First-principles data

Compound & Space group & Case & Functional & Remark & Result & experiment \\
\hline
VSmO3 & #221 & - & DFT (PBEsol) & - & volume 11.0 Å³ per atom & volume = 11.77 Å³/atom (diffraction) \\
2H-SiC & P63mc & - & PW91 & - & computed smallest direct gap 4.008 eV & SiC (cubic, F-43m): smallest direct gap = 6.0 eV (300 K) \\
SnTiS4 & - & nanosheet, -1.5% biaxial strain in its plane & MACE-MPA-0 (machine-learned potential) & without LO-TO splitting & top optical phonon 307 cm⁻¹ & - \\
Ni4SiGe3 & #6 & - & PET-OMat-S (machine-learned potential) & - & volume 13.3 Å³ per atom & - \\
Ti2SeS & Pmm2 & - & DFT-LDA & doubtful & density of states within about 0.2 eV of the Fermi level 0.205 states/eV per atom & - \\
Ga2InP3 & #119 & - & DFT (PBEsol) & - & lattice constant a 3.937 Å; lattice constant c 16.84 Å; density 4.417 g/cm³; mean distance to the nearest neighbour 2.394 Å & - \\
Ge5C3 & #215 & - & MACE-MPA-0 (machine-learned potential) & without LO-TO splitting & top optical phonon 538 cm⁻¹ & - \\
MoV3O8 & C2/m & +1.5% biaxial strain in the (001) plane & hybrid DFT (HSE06) & - & computed band gap 0.00 eV & - \\
CdH2O2 & #164 & +4.5% uniaxial strain along [11-20], other dimensions held & HSE06@PBE & - & computed smallest direct gap 3.603 eV & - \\
Ga2PAs & #160 & R3m order with 25% unlike pairs & PET-MAD-S 1.6 (machine-learned potential) & - & volume 21.5 Å³ per atom & - \\
W3NbSSe7 & #156 & +2% uniaxial strain along [1-100] & GFN1-xTB (tight binding) & - & computed band gap 0.00 eV & - \\
geikielite (TiMgO3) & #148 & - & DFT (r2SCAN) & - & shear modulus (Hill average) 95.18 GPa; Young's modulus (Hill average) 242.5 GPa; elastic constant C11 344.9 GPa; elastic constant C12 145.5 GPa; elastic constant C13 91.31 GPa & - \\